Simulation summary

RuSbS in No. 14 was studied in r2SCAN+rVV10, where its rigidity modulus equals 99 GPa and its elastic modulus (E) equals 243 GPa.
CsInH4 in I41/amd was studied in HSE06, where its calculated E_gap equals 5.0 eV.
In2AgTe3I in No. 1 was studied in r2SCAN+rVV10, where its ρ equals 5.67 g/cc, its ΔE vs. competing phases equals 39 meV per atom and its cohesive energy equals 2.86 eV/atom.
Within HSE06, Ba2AgO3 in Immm is found to have a ρ of 6.57 g/cc and a ΔE vs. competing phases of 3 meV per atom.
NbAs (niobium arsenide) in No. 109 was studied in r2SCAN+DMFT at 600 K with a fixed double counting, paramagnetic, where its DMFT-calculated electronic gap of the paramagnet equals 0.0 eV, its largest instantaneous local magnetic moment along one axis from DMFT equals 1.71 μ_B and its largest long-lived local moment of the paramagnet along a single axis from dynamical mean-field theory equals 0.00 μ_B. When NbAs (I41md) is measured, the band gap is 0 eV (metallic, no gap).
Within PBEsol, InPd4Si in No. 62 is found to have a magnetic moment of 0.0 μB per atom.
Within r2SCAN, GaFe6DyGe5 in No. 187 is found to have a formation energy from the elements of -0.2 eV/atom.
GaAg2BO4 in No. 82 was studied in r2SCAN, where its rigidity modulus equals 34 GPa and its elastic modulus (E) equals 94 GPa.